Calculated properties

We ran AM05 on NiAs-type MgTe (P63/mmc) (+4.5% biaxial strain in the (0001) plane, other dimensions held) and found that its calculated Eg is 0.62 eV. Experiment gives unstrained MgTe (F-43m) a band gap of 3.67 eV (2 K).